crystal & space group & system & expt. & method & volume per atom [A^3/atom] \\
\hline
YGaI$_{2}$Cl$_{2}$ & P-1 & +2% (001) biaxial strain & - & r²SCAN+rVV10 & 35.8 \\
C$_{6}$H$_{8}$B$_{2}$O$_{4}$ & P-1 & -1.2% (010) biaxial strain & unstrained C6H8B2O4 (P-1): volume 9.30 Å³/atom (293 K, diffraction) & PET-MAD-S 1.6+D3(BJ) (machine-learned potential) & 8.7 \\
orthorhombic ZnCu2GeS4 & Fmm2, no. 42 & - & - & r²SCAN & 18.5 \\
SrIn & P6$_{3}$/mmc & - & - & HSE12s & 42.2 \\
CS$_{2}$ & Pbcn & - & - & PET-OMat-S+D3(BJ) (machine-learned potential) & 26.1 \\
Cs2K3AuO2Te & P-4m2 & - & - & PBEsol & 32.9 \\
CoNiAg & P3m1 & - & - & SevenNet-0 (machine-learned potential) & 13.3 \\
AsCl$_{3}$ & R-3 & - & - & HSE06+D3 & 34.4 \\
stannite Cu$_{2}$CdSiTe$_{4}$ & - & +1.2% (110) biaxial strain & - & HSE06 & 28.6 \\
Zn$_{8}$Sn & I4/mmm & - & - & HSE06 & 16.7 \\
Ga$_{3}$Al$_{3}$Sb$_{2}$PAs$_{3}$ & Cm & uniaxial strain ∥ [100]: -1.5% & - & r²SCAN & 24.1 \\
15R-ZnS & R3m & +0.75% uniaxial strain along [0001] & unstrained ZnS (15-layer polytype, R3m): volume 19.85 Å³/atom (diffraction) & r²SCAN & 19.6 \\